First-principles data

crystal	space group	case	theory	result	experiment
monoclinic S4Se4Sn2WZr	C2/m	(100)-plane biaxial strain: +1.5%	DFT (r2SCAN)	atomic volume 26 Å³ per atom	-
orthorhombic Ag3Cu3Sn2	Pmm2	-	DFT (LDA)	atomic volume 16 Å³ per atom	-
cubic In3O4	Fd-3m	-	DFT-PBE	atomic volume 15 Å³ per atom	-
orthorhombic ordered Si0.5Ge0.5	Ama2	uniaxially strained by -1.6% along [100]	DFT (r2SCAN)	maximum distance from Si to its first-shell neighbors 2.418 angstrom; average transverse strain 0.303 %	-
InGa3Al2N6	Cm	+1.5% biaxial strain in the (001) plane, other dimensions held	HSE06@PBE	theoretical energy band gap 2.7 eV	-
rhombohedral LaO6Y3	R3	(0001)-plane biaxial strain: -0.5%	CHGNet 0.3.0 (machine-learned potential)	strain-induced change in total energy 0.481 meV per atom; average in-plane stress (σ_xx + σ_yy)/2 (tensile > 0) -0.995 GPa	-
monoclinic S4SnZr	P2/m	uniaxially strained by +2% along [001]	DFT (LDA)	strain-induced change in total energy 2.716 meV per atom; σ_uniaxial (tensile > 0) 2.021 GPa	-
cubic perovskite calcium stannate	-	-	HSE06@PBE	theoretical energy band gap 3.1 eV	CaSnO3 (Pnma): band gap = 4.6 eV (powder, diffuse reflectance)